We ran HSE06 on the magnesium cadmium mercury telluride MgCd₂HgTe₄ (R3m) and found that its theoretical min. direct gap is 1.079 eV.
We ran BEEF-vdW on a 2D slab of molybdenum rhenium sulfide Mo₃Re₂S₁₀ (Cm) (1L) and found that its theoretical min. direct gap is 0.363 eV.
We ran PBEsol on Ba₂SeTe (P4/mmm) and found that its theoretical min. direct gap is 1.581 eV.
When the KNO₂ (0 1 0) surface (P2₁/c) (d_slab = 4.8 Å) is calculated with HSEsol, the theoretical min. direct gap is 4.738 eV.
We ran HSE06 on the lead sulfide PbS (P6₃/mmc) and found that its theoretical min. direct gap is 0.339 eV. Measurements on PbS (rocksalt, Fm-3m) find a smallest direct gap of 0.41 eV (300 K, direct).
We ran rev-vdW-DF2 on Sr3In2As4 (C2/m) (remark: doubtful: the gap is so narrow that the bands may be crossed or inverted) and found that its theoretical min. direct gap is 0.202 eV.
We ran PBEsol on the (100) surface of Ba5Se4Te (Immm) (7.0 Å film) and found that its theoretical min. direct gap is 1.012 eV.
When the (11-20) surface of Ba2AgAuAs2 (P-6m2) (4.5 Å film) is calculated with r²SCAN+SOC, the theoretical min. direct gap is 0.829 eV.
When the (110) surface of CdZnS2 (I-42d) (7.9 Å film) is calculated with HSE06, the theoretical min. direct gap is 3.054 eV.
We ran HSEsol on a sheet of WMoSeTe3 (Pmn21) (1 layer) and found that its theoretical min. direct gap is 1.538 eV.
We ran mBEEF on a 2D slab of Zr₂S₃Se (Pmn2₁) (layer count 2) and found that its theoretical min. direct gap is 1.298 eV.
When the rubidium gallium fluoride RbGaF₃ (P1̄) is calculated with r²SCAN+D3(BJ)-ATM+SOC, the theoretical min. direct gap is 5.698 eV.
When the Pb₇S₃Se₄ (1 1 0) surface (C2/m) (d_slab = 8.3 Å) is calculated with HSE06, the theoretical min. direct gap is 1.621 eV.
We ran r²SCAN on the (112̄0) surface of yttrium palladium arsenide YPdAs (P6₃mc) (d_slab = 8.6 Å) and found that its theoretical min. direct gap is 0.573 eV.
When the (1 0 0) surface of yttrium bismuth vanadium oxide YBiV₂O₈ (I4̄m2) (d_slab = 7.2 Å) is calculated with HSE06, the theoretical min. direct gap is 4.861 eV. Experiment gives bulk Bi0.5Y0.5VO4 (alloy, I41/amd) a band gap of 2.7 eV (diffuse reflectance onset).
We ran SOGGA on the (001) surface of LaBrI2 (P21/m) (15.0 Å film) and found that its theoretical min. direct gap is 2.560 eV.
We ran HSE06+D3 on AgBSe2 (P-1) and found that its theoretical min. direct gap is 1.932 eV and its hole effective mass (harmonic mean over directions) is 0.739 m_e.
We ran r²SCAN+D3(BJ) on a 2D slab of W₂Mo₃S₂Se₈ (Cm) (1L) and found that its theoretical min. direct gap is 1.621 eV.
When the (0 1 0) surface of hafnium zirconium oxide HfZrO₄ (Pc) (d_slab = 5.0 Å) is calculated with PBE0@PBE, the theoretical min. direct gap is 6.051 eV.
We ran r²SCAN on a 2D slab of ZrSeTe (P6₃mc) (layer count 2) (remark: doubtful: the gap is so narrow that the bands may be crossed or inverted) and found that its theoretical min. direct gap is 0.658 eV.
We ran HSE06 on NiAs-type MgSe and found that its theoretical min. direct gap is 3.401 eV. As measured, MgSe (zincblende, F-43m) has a band gap of 4.0 eV.
We ran HISS on the (0 1 0) surface of strontium calcium sulfide SrCa₅S₆ (C2/m) (d_slab = 12.1 Å) and found that its theoretical min. direct gap is 3.629 eV.
We ran r²SCAN+SOC on the potassium palladium sulfide K₂PdS₂ (Cmc2₁) and found that its theoretical min. direct gap is 1.770 eV.
When a 2D slab of MgSnSi₂O₆ (R3) (layer count 3) is calculated with PBEsol+D3(BJ), the theoretical min. direct gap is 1.871 eV.
We ran HSEsol on the BaCaCdPAs (1 0 0) surface (Cmc2₁) (d_slab = 8.7 Å) and found that its theoretical min. direct gap is 1.312 eV.
When the rubidium calcium bromide Rb₂CaBr₄ (C2/m) is calculated with HSE06, the theoretical min. direct gap is 5.327 eV.
When RbKSc2As2O (I4mm) is calculated with HSE06, the theoretical min. direct gap is 0.858 eV.
When a 2D slab of indium telluride In₂Te₅ (C2/m) (layer count 2) is calculated with HISS, the theoretical min. direct gap is 2.074 eV.
We ran PBEsol on the (001) surface of ScNb2O6 (P21/c) (11.3 Å film) and found that its theoretical min. direct gap is 0.633 eV.
When the ZnInAsTe (112̄0) surface (R3m) (d_slab = 10.7 Å) is calculated with r²SCAN+rVV10, the theoretical min. direct gap is 1.139 eV.
We ran HSE06 on the (112̄0) surface of mercury zinc selenide Hg₂ZnSe₃ (P3m1) (d_slab = 4.2 Å) and found that its theoretical min. direct gap is 2.261 eV.
We ran HSE06 on SnGeSi (Imma) (remark: doubtful) and found that its theoretical min. direct gap is 0.445 eV.